Task: estimate the DFT-PBEsol result for Sc3InBN5 (I4mm, no. 107).
Answer: cell volume per atom 11.0 Å³/atom

Task: estimate the DFT (LDA) result for Si5C7 (Cm, no. 8) (+0.5% biaxial strain in the (010) plane).
Answer: calculated bandgap 0.00 eV

Task: estimate the RPBE result for ordered Ta0.5Nb0.5C (P-6m2, no. 187).
Answer: formation energy -0.52 eV per atom

Q: What does PBE+D3(BJ) give for ZrCl4 (P2/c) (+0.75% biaxial strain in the (010) plane) (remark: without LO-TO splitting)?
A: The maximum zone-center phonon frequency (no LO-TO splitting) is 395 cm⁻¹.

Task: estimate the PW91 result for CaF2-type PtAl2.
Answer: density of electronic states g(E) within roughly 0.2 eV on either side of the Fermi level 0.398 states/eV per atom and ⟨vF⟩ 9.912 10⁵ m/s

Task: estimate the rev-vdW-DF2 result for ordered VS1.5Te0.5 (P3m1, no. 156).
Answer: formation energy -0.83 eV per atom

Task: estimate the PET-MAD-S 1.6 (machine-learned potential) result for VN (P4/nmm).
Answer: cell volume per atom 8.6 Å³/atom
In experiments on VN (Fm-3m), the volume is 8.79 Å³/atom (diffraction).

Q: What does GW (G₀W₀@PBE) give for GaAlBAs3 (P3m1, no. 156)?
A: The calculated bandgap is 0.73 eV.